{"compound": "GeSb2S2Te2", "space_group": "R3m, no. 160", "system": "2D slab, 2L", "method": "rVV10", "remark": "doubtful", "IP [eV]": 6.37}
{"compound": "HfSeTe", "space_group": "P3m1, no. 156", "system": "2D slab, 3L", "method": "DFT-LDA", "density of states N(E) averaged over approximately EF ± 0.2 eV [states/eV per atom]": 0.232}
{"compound": "Fe2CoPt", "space_group": "Immm", "system": "(010) surface, 6.4 Å film", "method": "DFT (PBE)", "work function [eV]": 5.00}
{"compound": "ZnCdMg2O4", "space_group": "Cm, no. 8", "system": "La_Mg defect (site 2 of 2), 1 of 8 replaced", "method": "SevenNet-0 (machine-learned potential)", "substitution energy [eV]": -0.63}
{"compound": "copper indium telluride (CuInTe2)", "space_group": "P3m1, no. 156", "system": "(11-20) slab, slab thickness = 8.8 Å", "method": "HSE06 hybrid DFT", "theoretical energy band gap [eV]": 0.94, "observed": "bulk CuInTe2 (I-42d): band gap = 1.0 eV"}
{"compound": "Pt2SSe2Te", "space_group": "P3m1, no. 156", "system": "2D slab, 2L", "method": "vdW-DF-cx", "density of states N(E) averaged over approximately EF ± 0.2 eV [states/eV per atom]": 0.252}
{"compound": "ordered Ge0.2Si0.8(001)", "space_group": "C2/m, no. 12", "system": "H-terminated 8.3 Å slab", "method": "rSCAN", "remark": "doubtful: it includes the strain energy of another functional's geometry", "excess energy per unit surface area vs. the bulk and free H2 molecules [J/m²]": 0.365}
{"compound": "Sb4S3Te3", "space_group": "Cm", "system": "sheet, 2 layers", "method": "r2SCAN+rVV10", "IP [eV]": 5.01}
{"compound": "beta′-ZnCu(110)", "system": "slab thickness = 12.4 Å", "method": "PET-OMat-S (machine-learned potential)", "specific surface energy [J/m²]": 1.12}
{"compound": "ordered RuGe0.5Si0.5", "space_group": "P4/mmm, no. 123", "method": "PET-OMat-S (machine-learned potential)", "stiffness matrix element C44 [GPa]": 69.02, "ν_VRH": 0.315, "longitudinal sound speed in the polycrystalline material [km s⁻¹]": 6.113, "vt (polycrystal) [km s⁻¹]": 3.174, "Debye temperature ΘD from the average sound velocity [K]": 446.5}
{"compound": "alpha-germanium selenide", "space_group": "Pnma, no. 62", "system": "2D slab, 3L", "method": "HSE06 hybrid DFT", "IP [eV]": 4.85, "observed": "GeSe (orthorhombic layered, Pnma): ionisation energy = 5.48 eV (XPS)"}
{"compound": "Zn3Cd2MgO6", "space_group": "C2, no. 5", "method": "B3LYP", "theoretical energy band gap [eV]": 2.44}
{"compound": "Al2GaInN4(010)", "space_group": "Cm, no. 8", "system": "slab thickness = 8.1 Å", "method": "r2SCAN+D4", "conduction band minimum below the vacuum level [eV]": 3.82}
{"compound": "ordered Al0.75In0.25Sb", "space_group": "P-43m, no. 215", "method": "DFT (PBE)", "V/N [Å³ per atom]": 31.7}
{"compound": "PtCrTe2", "space_group": "P-3m1, no. 164", "method": "DFT (PBEsol)", "V/N [Å³ per atom]": 21.1}
{"compound": "Au3Sb4Sn2", "space_group": "P-3m1, no. 164", "method": "DFT (PBEsol)", "lattice constant a [Å]": 4.719, "c-axis lattice parameter [Å]": 11.88}